Calculated properties

rhombohedral magnesium manganese fluoride (MgMnF6) (R-3, no. 148), gap: G0W0, wavelength: 248, period: 100, width: 30, height: 150 by Meep, on r²SCAN+U with the gap of VASP's G0W0@r²SCAN -> extinction ratio of the wire-grid polariser at a wavelength of 248 nm 0.0 dB, pass-axis transmittance of the wire grid at 248 nm 99 %
monoclinic AsS2Sb2 (C2/m, no. 12) by r²SCAN+rVV10 -> heat of formation -0.23 eV atom⁻¹
monoclinic barium gallium oxide (Ba4GaO) (P21/m, no. 11), (100) surface by r²SCAN -> electron work function 2.52 eV
orthorhombic magnesium vanadium nitride (Mg2VN3) (Cmc21, no. 36) by r²SCAN -> volume per atom 12.0 Å³ per atom
hexagonal chromium gallium carbide (Cr2GaC) (P63/mmc, no. 194) by G0W0@r²SCAN -> τe at 2 eV (G₀W₀) 4.9 fs, G₀W₀ IMFP for 2 eV electrons 0.9 nm, G₀W₀ IMFP for 5 eV electrons 0.5 nm, inelastic lifetime τ of 2 eV holes in the G0W0 approximation 4.4 fs, G0W0 hole inelastic mean free path at 2 eV 1.0 nm
orthorhombic Bi2GeO5 (Cmc21, no. 36) by r²SCAN -> electronic dielectric permittivity εel (r2SCAN meta-GGA) 4.90
tetragonal FeGeMg30O32 (P4/mmm, no. 123) by r²SCAN+U -> heat of formation -2.90 eV atom⁻¹
Hf3Ni4Ge4 (Immm) by the bands' velocities (r²SCAN, with PBEsol's spin-orbit correction) -> ħω_p (r2SCAN, incl. any SOC correction) 2.11 eV
olivine-type Ca2GeS4, (121) surface by r²SCAN -> specific surface energy 0.56 J/m^2
triclinic BiNbO4 by HSE -> heat of formation -2.13 eV atom⁻¹
orthorhombic scandium silicide (Sc2Si) (Pnma, no. 62), (201) surface by r²SCAN+rVV10 -> electron work function 3.28 eV
hexagonal scandium manganese germanide (ScMnGe) (P-62m, no. 189) by r²SCAN -> ρ_calc 5.53 g cm⁻³, formation energy ΔEcp relative to the most competing phases -48 meV atom⁻¹, cohesion energy 4.39 eV atom⁻¹, density of states at the Fermi energy 0.61 per eV per atom
ZnAl5O8 (F-43m) by r²SCAN -> minimum ħω_p over polarizations 3.05 eV, median-to-maximum ratio of the plasma frequencies along the three principal axes 1, flat-surface solar absorptance 61 %, visible light transmission (VLT) at 10 nm film thickness 96 %, Q_LSP (−ε′/ε″) at 633 nm 0.00, reflectance at 633 nm 3 %
triclinic Fe2O7P2 (P-1, no. 2) by r²SCAN+U -> ρ_calc 3.85 g cm⁻³, formation energy ΔEcp relative to the most competing phases -16 meV atom⁻¹
orthorhombic CaO7Sb3 (Pnma, no. 62), start: PBEsol by G0W0@PBEsol -> G0W0 quasiparticle weight at the Fermi level (PBEsol starting point) 0.542, Fermi-level band narrowing in one-shot GW starting from PBEsol -16 %, G0W0 occupied bandwidth (PBEsol starting point) 6.85 eV
orthorhombic Ag2CdS3SeSi (Pmn21, no. 31) by HSE06+D3 -> volume per atom 22.1 Å³ per atom
monoclinic AlCdSbTe2Zn (Cm, no. 8) by r²SCAN -> theoretical smallest direct band-gap energy Eg,dir 1.55 eV
YBiSn2O7 (Imma) by r²SCAN+rVV10 -> magnetic moment per atom 0.00 μB/atom
orthorhombic cesium copper niobium selenide (CsCu2NbSe4) (Ama2, no. 40), temperature: 300 by Boltzmann equation in PET-MAD, on a structure that the potential relaxed and DFT didn't -> κC/(κP + κC) at 300 K (phonon BTE, ML potential) 13.97 %, relative contribution of four-phonon processes to the scattering of heat-carrying modes at 300 K, from the Boltzmann transport equation with a machine-learned potential 17.1 %, Λ at κ_cum/κL = 0.5 (MLP-based phonon BTE, 300 K) 9.2 nm, MLIP lattice thermal conductivity in the a direction at 300 K from the phonon BTE 0.47 W/(m·K), lattice thermal conductivity along the b axis at 300 K from the Boltzmann transport equation with a machine-learning potential 0.22 W/(m·K), c-axis lattice thermal conductivity at 300 K from the Boltzmann transport equation with a machine-learned potential 0.96 W/(m·K)
orthorhombic Al4C4Si (Pnma, no. 62), temperature: 900, bands: hse06, carriers: holes, doping: 19 by AMSET without the carriers' screening of phonons (r²SCAN's bands fitted to HSE06's, with spin-orbit coupling) -> AMSET-predicted Seebeck coefficient α at nh = 10¹⁹ cm⁻³ and T = 900 K 522 uV/K, peak thermoelectric power factor (PF) for holes calculated with AMSET at 900 K 11.1 μW/(cm K²), maximum p-type power factor along the best axis at 900 K from AMSET 17.9 μW/(cm K²), best-to-worst-axis S²σ ratio at 900 K from AMSET, at the hole concentration that maximises the best-axis S²σ 3.3, peak p-type ZT at 900 K with an assumed lattice thermal conductivity 0.62
monoclinic iron boride (Fe5B2) (C2/c, no. 15) by r²SCAN -> theoretical bandgap energy 0.00 eV
LiTi2O4 (C2/m) by r²SCAN -> volume per atom 10.6 Å³ per atom [experimental value: LiTi2O4 (Fd-3m): volume 10.55 Å³/atom (diffraction)]
GeAsS (P-1) by r²SCAN+rVV10 -> magnetic moment per atom 0.00 μB/atom
hexagonal iron tantalum sulfide (FeTa3S6) (P6322, no. 182) by r²SCAN -> magnetic moment per atom 0.00 μB/atom
tetragonal Ta4MoMn intermetallic (P4/mmm, no. 123) by r²SCAN -> bulk modulus K 229 GPa
hexagonal scandium gallium oxide (ScGaO3) (P63cm, no. 185) by HSE -> theoretical bandgap energy 4.99 eV
defect chalcopyrite CdIn2Se4 (I-4, no. 82) by HSE06 with spin-orbit coupling -> difference between the direct and fundamental band gaps (HSE06+SOC) 0.00 eV, HSE06 energy gap without minus with spin-orbit interaction 0.15 eV
monoclinic GeS5Sc6 (C2/m, no. 12) by r²SCAN -> r2SCAN resistivity of a square wire of width 8 nm at 300 K, including any spin-orbit correction 40.9 μΩ cm, r2SCAN Drude scattering time τ of electrons at 300 K, including any SOC correction 8.0 fs, ρph(77 K) from Ziman's formula (r2SCAN, with any SOC correction) 2.92 μΩ cm, ħω_p (r2SCAN, incl. any SOC correction) 4.98 eV, temperature coefficient of the phonon-limited resistivity at 300 K (r2SCAN, with any spin-orbit correction) 0.379 % per K, ρ_max/ρ_min over crystal directions 1.06
cinnabar (HgS) (P3121, no. 152) by HSE -> theoretical bandgap energy 2.21 eV [experimental value: band gap 2.0 eV (hexagonal, 300 K)]
orthorhombic barium calcium magnesium phosphide (BaCaMgP2) (Cmc21, no. 36), temperature: 300 by Boltzmann equation in r²SCAN -> directionally averaged lattice contribution to the thermal conductivity at 300 K (DFT, r2SCAN) 2.44 W/(m·K), smallest eigenvalue of the κL tensor at 300 K (r2SCAN-BTE) 1.66 W/(m·K), κL,max/κL,min at 300 K (r2SCAN, BTE) 1.92, mean fractional phonon linewidth at T = 300 K from r²SCAN Boltzmann transport calculations 1.78 %, fraction of the phonon thermal conductivity carried by interband tunneling at 300 K (r2SCAN BTE) 5.64 %
tetragonal niobium ruthenium boride (Nb2RuB2) (P4/mnc, no. 128) by r²SCAN -> energy width of the hyperbolic regime 0.00 eV, CIELAB chroma 2, L* 77, a* (+ red, − green) 2, color coordinate b* 1, minimum ħω_p over polarizations 3.07 eV
BaPd2S3 (P21/m) by r²SCAN+rVV10 -> magnetic moment per atom 0.00 μB/atom